Simulation summary

FeNaKF$_4$ (space group No. 107), under 6 GPa / PBEsol / largest local spin magnetic moment μ$_{spin}$: 3.213 Bohr magnetons
Ni$_6$FeMn (space group No. 123), (001)-plane biaxial strain: +0.8% / PBE / mean atomic volume: 11 Å3/atom
CdSn2MgO4 (space group Pmm2), at 6 GPa / PBE+D3(BJ) / mean density of states in a window of roughly ±0.2 eV centred on E$_F$: 0.117 states/eV per atom
PdS$_2$ (space group No. 61), at the lattice parameters of PdSe$_2$ / rVV10 / mean density of states in a window of roughly ±0.4 eV centred on E$_F$: 0.650 states/eV per atom
ordered Si$_{0.75}$Ge$_{0.25}$O$_2$ (space group No. 5), shear strain of +1.12% between the [010] and [001] directions / PBEsol / harmonic mean of the directional hole effective masses: 2.401 m_0 / E$_{strain}$: 0.319 meV atom⁻¹ / shear stress component: 0.627 GPa
PtSnSSe$_3$ (space group No. 6) / rev-vdW-DF2 / unit-cell edge length a: 6.518 Å / b-axis length: 3.782 Å / c: 11.09 Å / mass density: 7.083 g/cm³ / mean NN distance: 2.519 Å / conventional-cell β: 91.20 degrees
ScMg$_3$ (space group No. 221) / PBE+U / mean density of states in a window of roughly ±0.2 eV centred on E$_F$: 0.919 states/eV per atom / mean Fermi velocity ⟨v$_F$⟩: 4.325 10⁵ m/s / arithmetic mean of the Voigt and Reuss shear moduli: 16.70 GPa / Hill Young's modulus E$_H$: 44.34 GPa / single-crystal elastic constant C11: 46.75 GPa / single-crystal elastic constant C12: 40.89 GPa
α-SnSe (space group Pnma), -0.8% biaxial strain in the (100) plane / PBE0@PBE / theoretical minimum direct energy gap: 1.644 eV; vs measured: unstrained SnSe (orthorhombic layered, Pnma): smallest direct gap = 1.06 eV (single crystal, 300 K, spectroscopic ellipsometry)
vacancy-ordered double perovskite SnCs$_2$Cl$_6$ (space group No. 225) / r2SCAN / electron band mass: 0.61 m_0
zinc-blende Si$_{0.5}$Ge$_{0.5}$ (space group No. 216), (001)-plane biaxial strain: +1.5% / r2SCAN / lowest zone-center optical phonon frequency (negative if imaginary): 406.9 1/cm
Cd$_2$OSe (space group No. 166) / PBE / mean atomic volume: 18 Å3/atom
PbSiO3 (space group Pm-3m), +1.6% biaxial strain in the (111) plane, other dimensions held / PBE (remark: doubtful) / lowest zone-center optical phonon frequency (negative if imaginary): -51.20 1/cm
Cu$_3$VTi$_2$ (space group No. 156), under 6 GPa / LDA / mean atomic volume: 12 Å3/atom
NbTa$_6$C$_7$ (space group No. 166), under 9 GPa / r2SCAN / mean density of states in a window of roughly ±0.4 eV centred on E$_F$: 0.297 states/eV per atom
ordered K$_{0.5}$Li$_{0.5}$NbO$_3$ (space group No. 146) / PBEsol / electron band mass: 1.07 m_0
Ga$_3$PAs$_2$ (space group No. 186), (10$\bar{1}$0)-plane biaxial strain: +1.6% / LAK / electron band mass: 0.32 m_0
Cu$_2$AuAgLa$_4$Se$_8$ (space group No. 3), uniaxial strain ∥ [010]: +3% / PET-OMat-S (machine-learned potential) / E$_{strain}$: 2.109 meV atom⁻¹ / σ (uniaxial, tension positive): 0.912 GPa
TiTaRu2 (space group P4/mmm), at 8 GPa / PBEsol (remark: without LO-TO splitting) / ω$_{max}$(Γ): 288 1/cm
AgTe$_3$ (space group No. 229), uniaxial strain ∥ [111]: +1.5% / MACE-MPA-0 (machine-learned potential) / mean atomic volume: 29 Å3/atom; vs measured: unstrained AgTe3 (R3m): volume = 28.44 Å³/atom (diffraction)
K$_5$TeCl$_3$ (space group No. 189) / PET-OMAD-S (machine-learned potential) / lowest zone-center optical phonon frequency (negative if imaginary): -86.44 1/cm
GeSiO4 (space group C2) / PBEsol / average Ge-site bond length (4 nearest neighbors): 1.738 Å
ordered W$_{0.5}$Mo$_{0.5}$Te$_2$, 2D sheet / PBEsol / mean NN distance: 2.702 Å / vertical height h between the lowest and highest atoms: 3.612 Å / unit-cell edge length a: 3.487 Å / b-axis length: 6.039 Å / average Te-site bond length (3 nearest neighbors): 2.704 Å
ordered W$_{0.5}$Mo$_{0.5}$O$_2$ (space group No. 164) / LDA (VWN) / harmonic mean of the directional hole effective masses: 0.510 m_0
rock-salt KBr (space group Fm-3m) / SCAN / mean atomic volume: 36 Å3/atom; vs measured: volume = 35.94 Å³/atom (diffraction)